Computed values

PET-OMat-S (machine-learned potential) predicts that GaAlSb$_2$ (P$\bar{4}$m2) has a mean atomic volume of 30.1 Å^3/atom.
PET-OMat-S (machine-learned potential) predicts that TiZrPb$_2$O$_6$ (I4mm) has a mean atomic volume of 14.1 Å^3/atom.
PBE+D3(BJ) predicts that SnSSe (Cm) has a mean atomic volume of 24.0 Å^3/atom.
DFT (PBEsol) gives Mg3H2Cl4 (I4/mmm) a mean atomic volume of 21.4 Å^3/atom.
DFT (PBE) gives CrVO4-type PVO$_4$ (Cmcm) (remark: not the ground state) a mean atomic volume of 11.2 Å^3/atom. Experiment gives it a volume of 10.65 Å³/atom (diffraction).
PET-OMat-S (machine-learned potential) gives 2H-Ag a mean atomic volume of 17.9 Å^3/atom. As measured, it has a volume of 17.81 Å³/atom (diffraction).
MEAM (force field) predicts that CsCl-type FeAl has a mean atomic volume of 12.4 Å^3/atom. When it is measured, the volume is 12.32 Å³/atom (diffraction).
DFT (PBEsol) predicts that PdCoGeSi (P2$_1$) has a mean atomic volume of 13.0 Å^3/atom.
WC predicts that CuPt-ordered Ga$_2$PAs has a mean atomic volume of 21.8 Å^3/atom.
PET-OMAD-S (machine-learned potential) predicts that Si$_3$Ge (P3m1) has a mean atomic volume of 20.6 Å^3/atom.
DFT (r2SCAN) predicts that CdMgGe$_2$P$_4$ (I$\bar{4}$) has a mean atomic volume of 22.2 Å^3/atom.
MEAM (force field) gives PdCo (Pmmn) (remark: doubtful: it relaxed to a cell whose proportions differ from the given one's by over 8%) a mean atomic volume of 13.0 Å^3/atom.
DFT (PBEsol) predicts that InGaAsSb (R3m) has a mean atomic volume of 28.4 Å^3/atom.
DFT (PBEsol) predicts that Cu3TaTe2Se2 (Cmm2) has a mean atomic volume of 23.6 Å^3/atom.
SevenNet-l3i5 (machine-learned potential) predicts that Ag$_2$Sb$_2$Te$_3$Se (I4/mmm) has a mean atomic volume of 27.6 Å^3/atom.
MACE-MPA-0 (machine-learned potential) gives ScGaAl2O6 (R3) a mean atomic volume of 9.8 Å^3/atom.